| formula | symmetry | case | functional | result | lab value |
|---|---|---|---|---|---|
| FeRbF₃ | C2/m, No. 12 | - | r2SCAN+rVV10 | net moment 0.40 μB/atom | FeRbF3 (phase not stated): saturation moment per atom = 0.103 μB (1.46 K, weak spontaneous moment) |
| BiNiHf | Pmma, No. 51 | - | r²SCAN | density 11.01 g/cm³; cohesive energy 4.83 eV/atom; states at Fermi level 0.501 per eV per atom | - |
| LuSeCl | Pmmn, No. 59 | - | r2SCAN+rVV10 | theoretical band gap 2.53 eV | - |
| VCoB | Pnma | - | r²SCAN | density 7.16 g/cm³; energy above competing phases 103 meV/atom; cohesive energy 5.70 eV/atom; states at Fermi level 0.76 per eV per atom | - |
| AlCoO₃ | R3̄, No. 148 | - | r2SCAN+U | volume 8.5 Å³/atom | - |
| Al₂YLuO₆ | Pmn2₁, No. 31 | - | an optimally tuned hybrid (PBE-based) | tuned share of exact exchange at short range 30.8 %; spread of the Wannier function that it's tuned on 1.10 Å² | - |
| Be₃MgSiC₃ | P2₁/m, No. 11 | compare: mixture | PBE | band gap in PBE 1.61 eV | - |
| FeCuLa₂O₆ | R3̄, No. 148 | - | r2SCAN+U | largest atomic moment 3.76 μB; magnetisation 0.30 T | - |
| Fe₃Na₂O₆ | P1̄, No. 2 | pH: 7 | a Pourbaix diagram (r2SCAN+U+rVV10, with tabulated energies of ions and oxides) | driving force to decompose in water at pH 7 and 1.23 V 0.26 eV per atom; share of its atoms other than O and H that dissolve or leave as gas at pH 7 and 1.23 V 40 %; volume of the solids with oxygen that it turns into at pH 7 and 1.23 V, over its own 0.6 | - |
| Th₂KSbTe₃ | Cc, No. 9 | - | r2SCAN+rVV10 | energy of formation -1.29 eV/atom | - |
| GeBr₂ | Pmn2₁, No. 31 | - | r2SCAN+rVV10 | net moment 0.00 μB/atom | - |
| ordered Cs₀.₅Rb₀.₅PaSe₃ | Fm3̄m, No. 225 | - | r²SCAN | Debye mean of the sound speeds 2.41 km/s; highest sound speed in any direction 4.78 km/s; lowest sound speed in any direction 1.76 km/s; acoustic impedance of a polycrystal 23.3 MRayl; least lattice thermal conductivity at 300 K by Cahill's model 0.44 W/(m K) | - |
| CrSrLi₂N₃ | Pbca, No. 61 | - | r²SCAN | net moment 0.00 μB/atom | - |
| NaAgP2S6 | C2 | - | HSE06 | theoretical band gap 3.39 eV | - |
| Sr2Ir3Pt3B4 | P6/mmm | - | r²SCAN | net moment 0.00 μB/atom | - |
| As₃SeS₅I | P1̄, No. 2 | - | r2SCAN+D4 | energy of formation -0.05 eV/atom | - |